First-principles data

crystal, space group, system, experimental value, theory, remark, result
51R-carborundum, -, -, "volume 10.34 Å³/atom (51-layer polytype, diffraction)", r²SCAN, -, mean atomic volume 10.3 Å3/atom
Zr2Pt3S2Se8, P-3m1, -, -, DFT-LDA, -, calculated bandgap 0.00 eV
Ag, R-3m, +3% uniaxial strain along [1-100], -, GGA-PBEsol, -, DOS near EF (about ±0.2 eV) 0.276 states/eV per atom; Fermi velocity averaged over the Fermi surface 13.14 10⁵ m/s; σ_uniaxial (tensile > 0) 2.811 GPa
demicheleite-(Cl) (BiSCl), Pnma, -, volume 25.33 Å³/atom (diffraction), PBE+D3(BJ), -, mean atomic volume 25.2 Å3/atom
InGaO₃ II, -, -4.5% biaxial strain in the (11-20) plane, -, DFT-LDA, -, lattice strain Δd/d0 of the (112̄0) planes 5.494 %
SiGe, P63/mmc, -, -, GFN1-xTB (tight binding), -, DOS near EF (about ±0.2 eV) 0.469 states/eV per atom; Fermi velocity averaged over the Fermi surface 6.433 10⁵ m/s; relative energy E_rel (reference: Cm structure) 384.7 meV per atom
tantalum niobium carbide TaNb₃C₄, Pmm2, "+3.6% biaxial strain in the (100) plane, other dimensions held", -, PET-MAD-S 1.6 (machine-learned potential), -, strain-induced change in total energy 57.50 meV per atom; average of the two in-plane principal stresses (tension taken as positive) 21.01 GPa
titanium orthosilicate (TiSiO₄), Cmmm, -3% biaxial strain in the (001) plane, -, PET-MAD-S 1.6 (machine-learned potential), -, minimum optical phonon frequency ω_min at the Γ point (imaginary modes negative) 141.3 cm-1
palladium lead silicide Pd₄PbSi, Pmmn, -, -, GGA-PBE, -, calculated bandgap 0.00 eV
KLaSiS₄, P2₁/m, -, -, HSE06@PBE, -, calculated bandgap 3.80 eV
InSbTe₃, Cm, at 1 GPa, -, revPBE, doubtful: so small a gap may close between the k-points, calculated bandgap 0.07 eV
tantalum niobium nitride Ta₂Nb₃N₅, P6̄m2, -, -, PW91, doubtful, DOS near EF (about ±0.2 eV) 0.070 states/eV per atom
Gd-Au compound GdAu₂, P6/mmm, at 3 GPa, -, LDA+U, -, net magnetization 2.44 μB per atom
Zn₂SSe, P6₃mc, -, -, Stillinger-Weber (force field), without LO-TO splitting, highest-frequency Γ mode without LO–TO splitting 446 cm-1
PdNi7Ge7Si, Pm, +1.6% biaxial strain in the (001) plane, -, SevenNet-l3i5 (machine-learned potential), -, mean atomic volume 13.9 Å3/atom
Lu2Co3Si5, C2/c, -, -, GGA-PBE, -, lattice parameter along the a axis 10.63 Å; lattice constant b 11.33 Å; c lattice constant 5.428 Å; angle between the a and c axes of the conventional cell 118.4 °